Simulation summary

When the neutral Zr_Ti defect (site 2 of 3) in ordered Zr0.25Ti0.75Si [Pm, no. 6] (32-atom cell, from the pure elements) is calculated with DFT (PBE), the formation enthalpy is -0.1 eV.
In the lab, MnFeNi (alloy, Fm-3m) shows a shear modulus of 76.1 GPa (293 K). When MnFeNi [I4mm] is calculated with MEAM (force field), the Hill-averaged shear modulus GH is 53.98 GPa, the E_VRH is 145.7 GPa, the single-crystal elastic constant C11 is 263.8 GPa, the single-crystal elastic constant C12 is 83.79 GPa, the single-crystal elastic constant C13 is 136.6 GPa and the single-crystal elastic constant C33 is 211.0 GPa.
We ran DFT (PBEsol) on TiSi(100) [Cmmm, no. 65] (3.6 Å film) (remark: doubtful) and found that its density of states N(E) averaged over approximately EF ± 0.2 eV is 0.988 states/eV per atom.
When Na4SiGeS6 [Cm, no. 8] is calculated with DFT (PBE), the average distance between each S atom and its closest neighbour is 2.165 Å.
When a sheet of HfTaSe4 [P2/m] (1 layer) is calculated with PBE+D3(BJ), the mean NN distance is 2.620 Å, the z_max − z_min of the atomic positions is 3.282 Å, the a is 3.579 Å and the b is 6.218 Å.
When the neutral V_Sb defect (site 2 of 2) in a sheet of GeSb2Te4 (28-atom cell) is calculated with r2SCAN meta-GGA (remark: doubtful), the electron work function is 5.3 eV.
We ran r2SCAN meta-GGA on A15 V3Si [Pm-3n, no. 223] and found that its density of states N(E) averaged over approximately EF ± 0.4 eV is 1.184 states/eV per atom.
When Te substituting for I in Cs2PtIBr3 [Amm2] (1 in 4) is calculated with r2SCANh (remark: doubtful), the computed largest spacing between adjacent energy levels near the Fermi level is 1.103 eV.
We ran DFT (PBEsol) on InBi [P4/nmm] and found that its density of states N(E) averaged over approximately EF ± 0.2 eV is 0.266 states/eV per atom.
When the In_Ge defect (site 3 of 5) in Ge5Si [P-3m1, no. 164] (10% In) is calculated with r2SCAN meta-GGA, the a is 3.971 Å, the unit cell dimension c is 20.26 Å, the average distance from the dopant site to its 4 nearest neighbors is 2.634 Å and the relative change in mean atomic volume is 3.503 %.
When KNa2N9 [C2/m, no. 12] is calculated with DFT-LDA, the mean atomic volume is 14 Å^3/atom.
When ordered Sn0.5Si0.5O2 [P-421m, no. 113] is calculated with rigid-ion Morse (force field), the mean atomic volume is 10 Å^3/atom.
Experimentally, HfO2 (P21/c) has a band gap of 5.8 eV (monoclinic). When monoclinic HfO2 [P21/c, no. 14] is calculated with DFT-LDA, the computed largest spacing between adjacent energy levels near the Fermi level is 3.769 eV and the computed energy gap between occupied and unoccupied states is 3.769 eV.
When the neutral V_Sb defect (site 3 of 3) in In3GaAl2Sb6 [P-4m2, no. 115] (24-atom cell, from the pure elements) is calculated with SevenNet-l3i5 (machine-learned potential), the formation enthalpy is 2.2 eV.
When Zr4CuHg [P4/mmm] is calculated with DFT (PBE), the density of states N(E) averaged over approximately EF ± 0.4 eV is 0.843 states/eV per atom.
We ran HSE06@PBE on a 2D sheet of Sb2Te3 and found that its valence band maximum below the vacuum level is 5.0 eV.
When GaAlPSb [R3m, no. 160] is calculated with PET-OMat-S (machine-learned potential), the bulk modulus K is 56 GPa.
When ordered AlAs0.75P0.25 [P-43m, no. 215] is calculated with revPBE+D3(BJ), the directional harmonic mean hole mass ⟨1/mh*⟩⁻¹ is 0.281 mₑ, the Hill-averaged shear modulus GH is 42.18 GPa, the E_VRH is 107.7 GPa, the frequency of the highest optical mode at Γ in the computed cell is 415.6 1/cm, the formation energy referenced to the F-43m phases of AlP and AlAs is 4.983 meV/atom and the isotropic Poisson ratio (VRH) is 0.276.
When TiNiGe2 [Pmn21, no. 31] is calculated with PET-OMat-S (machine-learned potential), the Hill-averaged shear modulus GH is 32.69 GPa, the E_VRH is 89.37 GPa, the isotropic Poisson ratio (VRH) is 0.367, the vL (polycrystal) is 4.713 km s⁻¹, the transverse acoustic velocity vT in polycrystalline form is 2.162 km s⁻¹ and the elastic Debye temperature θD is 294.5 K.
We ran DFT (PBEsol) on ordered Si0.875Ge0.125 [P-43m, no. 215] and found that its computed energy gap is 0.3 eV.
We ran revPBE on ordered Hf0.5Zr0.5O2 [Pc, no. 7] (remark: doubtful: it includes the strain energy of another functional's geometry) and found that its formation enthalpy is -3.5 eV atom⁻¹.
We ran DFT (PBE) on Li2TaNbO6(010) [Amm2, no. 38] (13.3 Å film) and found that its surface formation energy is 0.2 J m-2.
Measurements on BTaO4 (I41/amd) find a volume of 8.82 Å³/atom (diffraction). We ran MACE-MPA-0 (machine-learned potential) on BTaO4 [I41/amd, no. 141] and found that its mean atomic volume is 9 Å^3/atom.
When the Ba_Y defect (site 1 of 2) in Y2TaNbO8 [C2, no. 5] (1 in 4) is calculated with HSE06 hybrid DFT, the computed largest spacing between adjacent energy levels near the Fermi level is 4.194 eV, the computed energy gap between occupied and unoccupied states is 0.282 eV, the total spin magnetic moment of the cell is 1 μ_B and the max. atomic spin moment ms is 0.311 μ_B.